Simulation summary

## tetragonal Cu2IrMg (space group P4/mmm, No. 123)
HSE06 hybrid DFT results
V/N: 13.5 Å3/atom

## Al2PAs (space group R3m)
SCAN results
electron effective mass m*: 0.32 m₀

## ZrRuNiZn (space group F-43m)
GGA-PBEsol results
electronic DOS in a window of about ±0.2 eV centered on the Fermi energy: 0.314 states/eV per atom
Fermi-surface average of v_F: 3.654 10⁵ m/s
arithmetic mean of the Voigt and Reuss shear moduli: 55.74 GPa
E_VRH: 151.6 GPa
elastic constant C11: 225.2 GPa
elastic constant C12: 158.0 GPa

## monoclinic Na2AcYTe4 (space group P2/m, No. 10)
GGA-PBEsol results
bulk modulus B: 29 GPa

## orthorhombic molybdenum phosphide (space group Pnma, No. 62)
GGA-PBEsol results
V/N: 14.2 Å3/atom
experimental value: MoP (P-6m2): volume 14.35 Å³/atom (diffraction)

## Fe6Ga2C (space group P4/mmm)
r2SCAN meta-GGA results
net spin moment: 1.54 μB per atom

## orthorhombic MgZr3N (space group Pmmm, No. 47)
GAM results
formation enthalpy: -0.45 eV atom⁻¹

## rhombohedral ordered In0.5Ga0.5AlO3 (space group R-3, No. 148), -1% [0001] uniaxial strain
AM05 results
computed E_g: 3.32 eV

## orthorhombic Sc3VO4Br4 (space group Fmm2, No. 42), P = 3 GPa
rVV10 results
net spin moment: 0.17 μB per atom

## zinc-blende cadmium(II) sulfide
r2SCAN meta-GGA results
V/N: 25.4 Å3/atom
experimental value: volume 24.81 Å³/atom (diffraction)

## orthorhombic CuGaSTe (space group I2_12_12_1, No. 24)
HISS results
computed E_g: 1.89 eV

## orthorhombic Rb3NaCuI5 (space group Imm2, No. 44)
HSE06 hybrid DFT results
mass density: 4.012 g/cm3
average nearest-neighbour interatomic distance: 3.204 Å
a: 4.583 Å
b: 6.451 Å
c: 27.37 Å
Na–neighbour distance averaged over the 5 closest atoms: 3.093 Å

## inverse perovskite Ti3InC
PET-OMAD-S (machine-learned potential) results
arithmetic mean of the Voigt and Reuss shear moduli: 79.05 GPa
E_VRH: 201.0 GPa
elastic constant C11: 283.4 GPa
elastic constant C12: 78.38 GPa
elastic constant C44: 66.37 GPa
highest Γ-point phonon frequency of the simulation cell: 653.2 cm-1

## tetragonal SrRuP (space group P4/nmm, No. 129)
PET-OMat-S (machine-learned potential) results
V/N: 24.7 Å3/atom

## orthorhombic ordered Cd0.4Zn0.6S0.4Se0.6 (space group Imm2, No. 44), -0.75% [010] uniaxial strain
GGA-PBEsol results
computed minimum vertical band gap: 0.936 eV

## tetragonal ZrTi2Pd (space group P4/mmm, No. 123)
GGA-PBEsol results
orientationally averaged ρλ figure of merit: 11.48 10⁻¹⁶ Ω m²
resistivity–mean free path product in the basal plane: 9.684 10⁻¹⁶ Ω m²
c-axis resistivity scaling figure of merit (ρ_0λ): 18.28 10⁻¹⁶ Ω m²
Poisson's ratio (Voigt–Reuss–Hill average): 0.308
speed of sound (longitudinal, polycrystalline): 5.385 km/s
S-wave velocity of the polycrystalline material: 2.837 km/s

## orthorhombic In5AlP6 (space group Pmm2, No. 25)
PET-OMAD-S (machine-learned potential) results
bulk modulus B: 67 GPa

## orthorhombic niobium disilicide (space group Cmcm, No. 63), biaxially strained by +2.4% in the (001) plane
MACE-MPA-0 (machine-learned potential) results
E(ε) − E(0): 11.68 meV/atom
average in-plane stress (σ_xx + σ_yy)/2 (tensile > 0): 5.331 GPa

## tetragonal NbPt2 (space group I4/mmm, No. 139)
r2SCAN meta-GGA results
electronic DOS in a window of about ±0.2 eV centered on the Fermi energy: 0.434 states/eV per atom
Fermi-surface average of v_F: 5.063 10⁵ m/s
ħω_p (directional average): 4.698 eV
ħω_p,ab: 4.633 eV
Drude plasma energy ħω_p along the c axis: 4.825 eV
orientationally averaged ρλ figure of merit: 13.48 10⁻¹⁶ Ω m²

## tetragonal ordered Mg0.5Hg0.5SnAs2 (space group I-4, No. 82)
GGA-PBEsol results
elastic constant C44: 30.00 GPa
Poisson's ratio (Voigt–Reuss–Hill average): 0.317
speed of sound (longitudinal, polycrystalline): 3.799 km/s
S-wave velocity of the polycrystalline material: 1.965 km/s
Θ_D (elastic): 216.2 K

## orthorhombic Cs2H2FCl3 (space group Fmm2, No. 42)
DFT-LDA results
V/N: 25.0 Å3/atom

## YRh2Zn3 (space group P6/mmm)
SevenNet-l3i5 (machine-learned potential) results
formation enthalpy: -0.61 eV atom⁻¹

## tetragonal Ge2C (space group I-4m2, No. 119)
SevenNet-0 (machine-learned potential) results
remark: doubtful: it relaxed to a cell whose proportions differ from the given one's by over 8%
V/N: 15.1 Å3/atom

## Y2CoPtB (space group P4/mmm), +3% biaxial strain in the (110) plane
r2SCAN meta-GGA results
strain component in the direction normal to (110): -2.616 %

## tetragonal BeCN2 (space group I-42d, No. 122)
r2SCAN meta-GGA results
a: 7.721 Å
c: 5.063 Å
mass density: 2.158 g/cm3
average nearest-neighbour interatomic distance: 1.347 Å
shortest C–neighbor distance in the first coordination shell: 1.222 Å
distance from C to its farthest first-shell neighbor: 1.222 Å

## ScYAl2N4 (space group P2/m)
r2SCAN meta-GGA results
lowest optical phonon frequency at Γ (imaginary shown as negative): 118.4 cm-1
lattice thermal conductivity at 300 K, averaged over x, y and z: 8.654 W m-1 K-1
direction-averaged lattice contribution to the thermal conductivity at 300 K with every element isotopically pure: 8.654 W m-1 K-1

## CaAu2O4 (space group I41/a)
r2SCAN meta-GGA results
computed minimum vertical band gap: 2.055 eV

## MgSc3Cu2 (space group P4/mmm)
r2SCAN meta-GGA results
c-axis resistivity scaling figure of merit (ρ_0λ): 16.09 10⁻¹⁶ Ω m²

## monoclinic zinc metavanadate (space group C2, No. 5), +1.5% (100) biaxial strain, out-of-plane dimension fixed
B3LYP results
computed minimum vertical band gap: 4.439 eV
experimental value: unstrained ZnV2O6 (C2/m): smallest direct gap 2.6 eV (powder, diffuse reflectance)

## orthorhombic Ba2Pd3Ga (space group Pmm2, No. 25)
r2SCAN meta-GGA results
electronic DOS in a window of about ±0.2 eV centered on the Fermi energy: 0.445 states/eV per atom

## SrZnC2O6 (space group R-3)
HSE06 hybrid DFT results
computed E_g: 6.05 eV

## rhombohedral tellurium trioxide (space group R-3c, No. 167)
HSE12 results
V/N: 11.4 Å3/atom
experimental value: volume 11.27 Å³/atom (diffraction)